Q: What does PBE give for ScGa3O6 (R-3)?
A: The electron effective mass m* is 0.32 mₑ.

Q: What does PBEsol give for NiAs-type CuSn (under uniaxial strain of +1.5% in the [0001] direction) (remark: doubtful)?
A: The E_strain is 2.385 meV/atom.

Q: What does r²SCAN give for elpasolite cesium sodium yttrium fluoride (remark: doubtful)?
A: The harmonic mean of the directional hole effective masses is 8.778 mₑ.

Task: estimate the LDA result for YSeH (P-6m2) (-2.4% uniaxial strain along [11-20]).
Answer: atomic volume 15 Å³/atom

Q: What does PBE give for Pd2CoSb (P-3m1)?
A: The max. atomic spin moment ms is 1.560 Bohr magnetons.

Task: estimate the PBE result for SnGeSi4N8 (R3m).
Answer: atomic volume 10 Å³/atom

Task: estimate the PBE result for Ru2CaSrO6 (I-42m).
Answer: atomic volume 12 Å³/atom

Task: estimate the PBEsol result for ThMn2 (P63/mmc) (spins alternating (11-20) planes).
Answer: mean density of states in a window of roughly ±0.4 eV centred on EF 1.505 states/eV per atom, spin polarisation of the electronic states near the Fermi level 2.65 %, max. atomic spin moment ms 1.859 Bohr magnetons and energy difference ΔE with respect to the ferromagnetically initialised state 25.49 meV per Mn atom

Q: What does PBE give for VLiF4 (I41md) (ε_biax = +3.6% in the (100) plane, all other strains zero)?
A: The net spin moment is 0.3 Bohr magnetons per atom.

Task: estimate the r²SCAN result for GeSi2 (P-3m1) (-2% (0001) biaxial strain).
Answer: atomic volume 20 Å³/atom

Task: estimate the PBEsol result for TaTi (Pm-3m) (remark: doubtful: it includes the strain energy of another functional's geometry).
Answer: formation energy per atom 0.1 eV/atom

Task: estimate the PBE0@PBE result for hexagonal diamond (carbon).
Answer: calculated bandgap 5.0 eV
In experiments on C (diamond, Fd-3m), the band gap is 5.45 eV.

Q: What does PBEsol give for Ag4AsF (R-3m) (at 5 GPa)?
A: The lattice constant a is 4.677 Å, the cell length c is 15.07 Å, the crystal density is 9.166 g/cm3, the average nearest-neighbor distance is 2.428 Å, the minimum first-shell coordination distance d_min of As is 2.579 Å and the longest As–neighbour distance in the first coordination sphere is 2.710 Å.

Task: estimate the r²SCAN result for Nb3TaAs2P2 (Pmm2).
Answer: lattice constant a 3.376 Å, lattice parameter b 3.409 Å, cell length c 11.61 Å, crystal density 8.345 g/cm3, average nearest-neighbor distance 2.558 Å and minimum first-shell coordination distance d_min of Ta 2.524 Å

Task: estimate the WC result for ordered Mg0.5Zn0.5O (C2/c) (remark: doubtful: it includes the strain energy of another functional's geometry).
Answer: ΔE relative to the C2/m configuration -0.458 meV/atom

Task: estimate the PBE result for cobalt (Fm-3m).
Answer: single-crystal elastic constant C12 189.7 GPa, single-crystal elastic constant C44 156.8 GPa, max. atomic spin moment ms 1.687 Bohr magnetons, Poisson's ratio (Voigt–Reuss–Hill average) 0.302, polycrystalline longitudinal elastic wave velocity vl 6.367 km/s and polycrystalline shear wave velocity 3.389 km/s
As measured, Co (Fm-3m) has a C12 of 160 GPa (298 K), a C44 of 92 GPa (298 K) and a Poisson's ratio of 0.337 (β (fcc), 298 K). As measured, Co (P63/mmc) has a longitudinal speed of sound of 5.73 km/s (298 K) and a transverse speed of sound of 3.04 km/s (polycrystal). As measured, Co (cubic close-packed (fcc), nanocrystalline, Fm-3m) has an ordered moment of 1.8 μB (film, 21.6 nm, for Co, 300 K, SQUID magnetometry).

Task: estimate the PBEsol result for HfSr2SiO6 (P4/mmm) (at 5 GPa).
Answer: atomic volume 12 Å³/atom

Q: What does r²SCAN give for NbIr2VO8 (Pm) (remark: doubtful: it includes the strain energy of another functional's geometry)?
A: The formation energy per atom is -1.9 eV/atom.

Task: estimate the PBE result for ordered Ta1.5Nb1.5Si2 (Amm2) (+1.6% (001) biaxial strain).
Answer: atomic volume 16 Å³/atom

Task: estimate the r²SCAN result for In2AsAl2N5 (R3m).
Answer: mean density of states in a window of roughly ±0.2 eV centred on EF 0.071 states/eV per atom

Task: estimate the MEAM (force field) result for MnFe2Ni9 (P-3m1) (remark: without LO-TO splitting).
Answer: top zone-centre optical mode 309 1/cm

Task: estimate the LDA result for Sn4SSeTe2 (C2/m).
Answer: formation energy per atom -0.3 eV/atom

Q: What does SevenNet-0 (machine-learned potential) give for Nb2ZrHfO8 (P-4m2)?
A: The bulk modulus B is 145 GPa.

Task: estimate the LDA result for hexagonal tungsten mononitride (P-6m2).
Answer: formation energy per atom -0.5 eV/atom
Measurements on it find a formation enthalpy of -24.5 kJ/mol (δ, WC-type, 298 K).

Q: What does r²SCAN give for ZrNbCN (R3m) (cell parameters taken from HfZrCN)?
A: The mean density of states in a window of roughly ±0.2 eV centred on EF is 0.347 states/eV per atom and the mean magnitude of the group velocity on the Fermi surface is 6.361 10⁵ m/s.

Q: What does PBEsol give for Cu3Co (Pm-3m)?
A: The formation energy per atom is 0.2 eV/atom.

Task: estimate the PBEsol result for Ti2Mo2CN (Imm2) (-1.6% biaxial strain in the (100) plane).
Answer: mean density of states in a window of roughly ±0.2 eV centred on EF 0.760 states/eV per atom, E_strain 10.64 meV/atom and average in-plane normal stress (+ tensile, − compressive) -8.791 GPa

Q: What does LDA give for NiPd2PtSi4 (Pm) (+2% (001) biaxial strain)?
A: The longest Pd–neighbour distance in the first coordination sphere is 2.876 Å and the (001) out-of-plane strain is -2.046 %.

Q: What does PBE+U give for Mn5LiO7F (R3m)?
A: The net spin moment is 1.5 Bohr magnetons per atom.

Q: What does GW (G0W0@PBE) give for titanium orthosilicate (I41md)?
A: The calculated bandgap is 3.3 eV.

Task: estimate the SevenNet-l3i5 (machine-learned potential) result for MoTi (Cmmm) (under uniaxial strain of +1% in the [010] direction).
Answer: atomic volume 16 Å³/atom

Q: What does PBE give for ZnFe5O8 (F-43m) (under uniaxial strain of -2.4% in the [110] direction)?
A: The crystal density is 5.220 g/cm3, the average nearest-neighbor distance is 1.957 Å, the minimum first-shell coordination distance d_min of Zn is 1.959 Å, the longest Zn–neighbour distance in the first coordination sphere is 1.963 Å and the average lateral strain is 0.813 %.